Calculated properties

| compound | symmetry | system | functional | remark | result | experimental value |
|---|---|---|---|---|---|---|
| wurtzite CdSe | - | +1.5% shear, axes [11-20] and [1-100] | PET-OMat-S (machine-learned potential) | - | strain energy per atom 0.310 meV atom⁻¹; shearing stress 0.224 GPa | - |
| Mo3Fe3Ga2C2 | P-4m2 | - | RPBE | - | magnetic moment 0.51 μB per atom | - |
| Na2LiS3 | Amm2 | (001)-plane biaxial strain: -2% | PBEsol | - | me* 0.31 m_0 | - |
| CoTi | Pm-3m | - | r2SCAN | - | average DOS within approximately ±0.2 eV of the Fermi level 0.618 states/eV per atom; mean Fermi velocity ⟨vF⟩ 4.267 10⁵ m/s; degree of spin polarisation around EF 66.21 %; maximum site-projected spin moment 1.286 Bohr magnetons | - |
| HfTi2VO8 | Pmmm | uniaxial [001] strain of -1% | PBEsol | - | V/N 10.6 Å³ per atom | - |
| Tl6NbAsSe8 | P-43m | (001)-plane biaxial strain: -1% | PBE | - | theoretical direct band gap 1.055 eV | - |
| HfTiCN | R3m | - | PBE | - | average DOS within approximately ±0.2 eV of the Fermi level 0.308 states/eV per atom; mean Fermi velocity ⟨vF⟩ 6.371 10⁵ m/s | - |
| ordered In0.75Al0.25P0.75As0.25 | R3m | - | HSE06@PBE | - | theoretical bandgap 1.41 eV | - |
| rock-salt ScBi | Fm-3m | - | r2SCAN | - | V/N 27.2 Å³ per atom | - |
| PbHgSeTe | P3m1 | - | PBE | - | enthalpy of formation -0.25 eV atom⁻¹ | - |
| ordered MoS1.5Se0.5 | R3m | (0001)-plane biaxial strain: -3% | PBE+D3(BJ) | - | V/N 17.0 Å³ per atom | - |
| Ba2YInSe5 | Cmc21 | +4.5% biaxial strain in the (001) plane | r2SCAN | - | hole eff. mass (directional harmonic avg.) 0.568 m_0; strain energy per atom 21.76 meV atom⁻¹; mean biaxial stress (tension positive) 2.485 GPa | - |
| NaCuS | P4/nmm | - | r2SCAN | - | lowest optical phonon frequency at Γ (imaginary shown as negative) 83.06 1/cm | - |
| rutile MgF2 | - | (001)-plane biaxial strain: -1% | GW (G0W0 from PBE) | - | theoretical bandgap 11.48 eV | unstrained MgF2 (P42/mnm): optical gap 11.8 eV (single crystal) |
| orthorhombic perovskite BaTiO3 | - | - | PBEsol | - | V/N 12.7 Å³ per atom | volume 12.87 Å³/atom (diffraction) |
| MoSi2-type AlAu2 | - | constrained to the MnAu2 lattice | revPBE | without LO-TO splitting | highest optical phonon frequency at Γ 185 1/cm | - |
| LiCH3O3 | Pna21 | biaxially strained by -1.5% in the (001) plane, cell otherwise fixed | PBE+D3(BJ) | - | ⟨dNN⟩ 1.206 Å; d_min(H–first shell) 0.991 Å; longest H bond length in the first coordination shell 1.108 Å | - |
| Ni2CN | P4/mmm | constrained to the V2CN lattice | PBE | - | average DOS within approximately ±0.2 eV of the Fermi level 0.813 states/eV per atom; mean Fermi velocity ⟨vF⟩ 3.332 10⁵ m/s; maximum site-projected spin moment 0.000 Bohr magnetons | - |
| TiN | - | (111)-plane biaxial strain: +1.6% | PBEsol | - | average DOS within approximately ±0.2 eV of the Fermi level 0.417 states/eV per atom; mean Fermi velocity ⟨vF⟩ 7.058 10⁵ m/s; strain energy per atom 8.177 meV atom⁻¹; mean biaxial stress (tension positive) 8.838 GPa | - |
| ordered In0.5Ga0.5Se | P-6m2 | - | r2SCAN+D3(BJ) | - | hole eff. mass (directional harmonic avg.) 0.303 m_0 | - |
| Hf3Ni2Si3 | Cmcm | - | PBE | - | V/N 15.3 Å³ per atom | volume 15.35 Å³/atom (diffraction) |
| ordered TlAlS0.5Se1.5 | P3m1 | - | PBE+D3(BJ) | - | enthalpy of formation -0.41 eV atom⁻¹ | - |
| ordered WS1.25Se0.75 | P3m1 | - | PBE+D3(BJ) | - | V/N 18.3 Å³ per atom | - |
| ZrNbN2 | R-3m | - | PBE | - | V/N 11.4 Å³ per atom | - |
| GeS | R3m | - | LDA | - | theoretical bandgap 0.23 eV | GeS (orthorhombic, Pnma): band gap 1.8 eV |
| Zn2AsBr | R3m | - | AM05 | - | V/N 26.4 Å³ per atom | - |
| MnAl | Pm-3m | on the lattice of MnFe | PBE | - | average DOS within approximately ±0.2 eV of the Fermi level 0.926 states/eV per atom; mean Fermi velocity ⟨vF⟩ 3.038 10⁵ m/s; degree of spin polarisation around EF -83.28 %; maximum site-projected spin moment 1.916 Bohr magnetons | unstrained MnAl (τ, P4/mmm): ordered moment 1.94 μB (for Mn) |
| CoFe | Pm-3m | under uniaxial strain of +2% in the [111] direction, other dimensions fixed | rSCAN | - | average DOS within approximately ±0.2 eV of the Fermi level 0.367 states/eV per atom; mean Fermi velocity ⟨vF⟩ 5.666 10⁵ m/s; degree of spin polarisation around EF -24.04 %; maximum site-projected spin moment 3.058 Bohr magnetons; strain energy per atom 5.265 meV atom⁻¹; axial stress under uniaxial loading (tensile positive) 7.492 GPa | unstrained CoFe (CuZn type, Pm-3m): ordered moment 3 μB (for Fe, ordered state) |
| Ag3Sb | Pmm2 | +1.5% biaxial strain in the (001) plane, other dimensions held | r2SCAN | - | average DOS within approximately ±0.2 eV of the Fermi level 0.300 states/eV per atom; mean Fermi velocity ⟨vF⟩ 9.117 10⁵ m/s; strain energy per atom 4.834 meV atom⁻¹; mean biaxial stress (tension positive) 2.501 GPa | - |
| Ge2SbAuTe5 | P3m1 | (0001)-plane biaxial strain: +2% | PBEsol | - | average DOS within approximately ±0.2 eV of the Fermi level 0.608 states/eV per atom | - |
| RbYOTe | Pmm2 | biaxially strained by -2.25% in the (001) plane, cell otherwise fixed | PBEsol | without LO-TO splitting | highest optical phonon frequency at Γ 423 1/cm | - |
| AgAlSSe | Cc | - | PBE | - | hole eff. mass (directional harmonic avg.) 0.504 m_0 | - |